Simulation summary

Crystal  Symmetry  Case  experiment  Theory  Remark  Result
MgLa7  Fm-3m  neutral Mg vacancy, 32-atom supercell  -  HISS  -  average DOS within approximately ±0.4 eV of the Fermi level 1.082 states/eV per atom
Ga2Te5  Cmc21  -  -  rev-vdW-DF2  -  ΔEf -0.21 eV per atom
Ti2PdSi2  C2/m  neutral antisite Si on the Pd sublattice, 30-atom supercell  -  AM05  -  average DOS within approximately ±0.4 eV of the Fermi level 0.596 states/eV per atom
Mg5Pd6Sn  P2/m  -  -  HISS  -  average DOS within approximately ±0.4 eV of the Fermi level 0.298 states/eV per atom
SrNi4P2  -  film, in (001) orientation,, thickness t ≈ 9 Å (ordered-cell indices)  -  r2SCAN  -  average DOS within approximately ±0.2 eV of the Fermi level 0.831 states/eV per atom
CaRuRhC2  I-4m2  (100) surface, 3.7 Å film  -  SOGGA  doubtful: it includes the strain energy of another functional's geometry  specific surface energy 1.52 J/m^2
Ga4NPAs2  Amm2  Te replacing As, 1 out of 8  -  r2SCAN  -  a-axis lattice constant 3.808 angstrom; unit cell dimension b 7.571 angstrom; cell length c 10.75 angstrom; mean distance between the dopant and its 4 nearest neighbours 2.635 angstrom; change in average atomic volume 2.092 %
Zr3AlN2  P63/mmc  O substituting for N, 1 in 12  -  LDA  doubtful: it includes the strain energy of another functional's geometry  energy of substitution -1.68 eV
FeNi6  I4/mmm  Li substituting for Ni (site 3 of 3), 8.33% Li  -  r2SCAN  -  average DOS within approximately ±0.4 eV of the Fermi level 0.901 states/eV per atom; electron spin polarization in an energy window around EF -67.50 %; net μ_spin per cell 12.66 μB; largest local magnetic moment (spin contribution) 2.877 μB
Ga2Al3As4Sb  Imm2  -  -  HSE06  -  computed minimum direct band gap 1.506 eV
Zn3Mo2O9  P21/m  -  -  HSE06  -  computed maximum gap around the Fermi energy 4.496 eV; computed occupied-unoccupied gap 4.496 eV
In2Si2O7  Fd-3m  Fe substituting for In, 1 in 8  -  PBEsol  -  energy of substitution 1.42 eV
Hf4Zr2CO2  C2/m  -  -  PBEsol  -  average volume per atom 15.4 A^3/atom
Ga2SnTe  I-42d  (110) surface, 13.1 Å slab  -  HSE06  -  computed band-gap energy 0.93 eV
CaPd4Al6  P-6m2  neutral Al self-interstitial, 33-site supercell, all Δμ = 0 relative to the elemental phases  -  HSE06  doubtful: it includes the strain energy of another functional's geometry  E_form 1.18 eV
Ta2V2GeSi  P4mm  Al replacing Ge, 1 out of 4  -  r2SCAN  -  energy of substitution 0.62 eV
FePt2Ni  P4/mmm  Ge replacing Fe, 1 out of 8  -  HSE03  -  average DOS within approximately ±0.4 eV of the Fermi level 0.299 states/eV per atom; electron spin polarization in an energy window around EF -31.26 %; net μ_spin per cell 38.77 μB; largest local magnetic moment (spin contribution) 3.716 μB
HgSe  Cmc21  -  HgSe (F-43m): volume 28.15 Å³/atom (diffraction)  MACE-MPA-0 (machine-learned potential)  -  average volume per atom 31.1 A^3/atom
Mg3RhPd2Ga3  P-62m  Sn replacing Mg, 1 out of 9  -  TM  doubtful: it includes the strain energy of another functional's geometry  energy of substitution -0.01 eV
Ag8Al7Sn  R-3m  intermediate defect pair  -  r2SCAN  doubtful  pair interaction energy (negative = attractive) -0.004 eV
Cd5Zn3Se8  P3m1  -  -  HSE06  -  a-axis lattice constant 4.218 angstrom; cell length c 27.80 angstrom
bixbyite In2O3  Ia-3  As replacing In (site 1 of 2), 1 out of 16  -  r2SCAN  -  energy of substitution 2.95 eV
TiNi2SiGe  Fmm2  -  -  r2SCAN  -  average volume per atom 13.3 A^3/atom
B6P5Sb  Cm  Ge replacing P (site 4 of 5), 1 out of 10  -  r2SCAN+rVV10  -  energy of substitution 1.88 eV
Si2C  I41/amd  (110) surface, 4.6 Å slab  -  PBEsol  -  ionisation energy 5.27 eV
La2ScInO6  P21/c  -  -  r2SCAN+D3(BJ)-ATM  doubtful  direction-averaged hole mass mh (harmonic mean) 1.336 mₑ
TiPt2S5Se  P3m1  As substituting for Se, 1 in 4  -  r2SCAN+D3(BJ)  -  a-axis lattice constant 3.531 angstrom; cell length c 15.81 angstrom; mean distance between the dopant and its 3 nearest neighbours 2.573 angstrom; change in average atomic volume -2.323 %
CuGe2P3  Cc  -  -  PBEsol+D3(BJ)  doubtful: it includes the strain energy of another functional's geometry  ΔEf -0.07 eV per atom
AgZnGaSe3  Cm  (010) surface, 6.0 Å slab  -  HSE06  -  computed minimum direct band gap 2.520 eV
Sc4SnC2Sb  P-6m2  neutral Sb vacancy, 32-atom cell  -  rSCAN  -  average DOS within approximately ±0.4 eV of the Fermi level 0.351 states/eV per atom
SrH4O2I2  C2/m  -  -  HSE06  -  computed maximum gap around the Fermi energy 5.266 eV; computed occupied-unoccupied gap 5.266 eV
Rb2NaMnF6  -  film, in (100) orientation,, ca. 12 Å thick, outermost fluorine exchanged for bromine  -  AM05  doubtful  work function Φ 4.62 eV